Calculated properties

At the DFT-PBEsol level, a neutral antimony-site vacancy (V_Sb) in a sheet of aluminum antimonide (AlSb) (36-site supercell) (remark: doubtful) shows a work function of 4.1 eV. According to DFT (LDA), the (0 1 0) surface of marcasite-type nickel diantimonide (9.4 Å thin film) has a work function of 4.7 eV. According to DFT-r2SCAN, an isolated sheet of CuScAsCl in R3m (3 ML) (remark: doubtful) has a work function of 3.6 eV. According to DFT (LDA), the (0001) surface of PaPt₃ intermetallic in P6₃/mmc (10.1 Å thin film) has a work function of 4.7 eV. According to DFT-PBEsol, the (001) surface of Ni3Sn4 in C2/m (15.0 Å film) has a work function of 4.4 eV. At the DFT-PBE level, the (100) surface of WGeSi in P4/nmm (11.4 Å film) shows a work function of 4.8 eV. At the DFT-r2SCAN level, the (0 1 0) surface of GeSiP₂ in Cm (8.6 Å thin film) shows a work function of 5.1 eV. According to DFT-r2SCAN, a thin (101̄0)-oriented layer of titanium chromium antimonide (TiCrSb₂) (t ≈ 14 Å, outermost Sb atoms replaced with As) (remark: doubtful) has a work function of 4.8 eV. According to DFT-PBEsol, the (112̄0) surface of MnFeNi intermetallic in P3m1 (3.6 Å thin film) (remark: doubtful) has a work function of 4.6 eV. According to DFT-PBEsol, the (1 0 0) surface of barium monosilicide (BaSi) in Cmcm (12.3 Å thin film) has a work function of 3.0 eV. At the DFT-PBE level, the (0 0 1) surface of W₂MoSi₄Ge₂ in C2 (6.7 Å thin film) shows a work function of 4.4 eV. At the DFT-PBE level, the (1 1 0) surface of iron cobalt nickel boride (FeCoNi₂B₂) in Fmm2 (7.3 Å thin film) shows a work function of 4.6 eV. According to DFT-PBE, the (1 0 0) surface of palladium platinum cobalt oxide (Pd₂PtCo₃O₆) in C2/m (14.7 Å thin film) has a work function of 4.6 eV. At the DFT-r2SCAN level, the (0 0 1) surface of rock-salt titanium carbide (8.6 Å thin film) shows a work function of 4.4 eV. In experiments on it, the work function is 3.8 eV ((001) face, experiment quoted from Oshima et al.). According to DFT-PBE, the (0 1 0) surface of hafnium titanium vanadium nitride (HfTiVN₃) in Imm2 (4.4 Å thin film) has a work function of 2.8 eV. At the r²SCAN+rVV10 level, the (0 1 0) surface of nickel monosilicide (NiSi) in Pmmn (11.4 Å thin film) shows a work function of 5.1 eV. Experimentally, NiSi (Pnma) has a work function of 4.84 eV. At the PW91 level, the (0001) surface of Ru2Ir in P-3m1 (19.7 Å film) shows a work function of 5.2 eV. At the DFT-r2SCAN level, a (100) film of SrSnP (about 9 Å thick (on the ordered crystal's own axes), with Ga for the outermost Sn) shows a work function of 3.1 eV. At the PBEsol+SOC level, the (112̄0) surface of tantalum niobium carbide (TaNbC₂) in P6̄m2 (7.4 Å thin film) shows a work function of 4.2 eV. According to DFT-PBEsol, the (1 0 0) surface of titanium molybdenum silicide (TiMoSi₂) in P2₁/m (9.7 Å thin film) has a work function of 4.0 eV. According to DFT-PBEsol, the (0 1 0) surface of Ru₄CoNiAl₆ intermetallic in Cmmm (18.5 Å thin film) has a work function of 4.9 eV. According to DFT-PBE, the (0 0 1) surface of iridium cobalt silicide (IrCoSi₂) in P2₁ (9.2 Å thin film) has a work function of 4.6 eV. According to DFT-PBE, the (112̄0) surface of NiAs-type chromium monotelluride (8.1 Å thin film) has a work function of 4.2 eV. According to r²SCAN+SOC, the (112̄0) surface of Ag₃In intermetallic in P6̄m2 (4.6 Å thin film) has a work function of 4.4 eV. According to DFT-PBEsol, a thin (101)-oriented layer of ruthenium nickel silicide (RuNiSi₄) (roughly 13 Å in thickness, corresponding to a {111} face of the cubic parent) has a work function of 5.0 eV. According to DFT-PBEsol, the (110) surface of rock-salt ScN in Fm-3m (15.8 Å film) has a work function of 3.3 eV. At the DFT-r2SCAN level, an isolated sheet of platinum telluride (PtTe) in R3̄m (4 ML) shows a work function of 4.7 eV. At the DFT-PBE level, the (0 1 0) surface of TaW intermetallic in Cmmm (11.4 Å thin film) shows a work function of 4.8 eV. At the DFT-PBEsol level, a (100) film of NbAl3 (about 8 Å thick, with W for the outermost Al) shows a work function of 4.9 eV. According to DFT-PBE, the (0 1 0) surface of lithium cuprate (Li₂CuO₂) in Immm (3.7 Å thin film) has a work function of 2.9 eV. According to DFT (LDA), a sheet of 3R-NbS2 in R3m (4 layers) has a work function of 6.4 eV. At the SCAN level, Ge substituting for Ga in a sheet of InGaS2 (25% Ge) (remark: doubtful) shows a work function of 5.0 eV.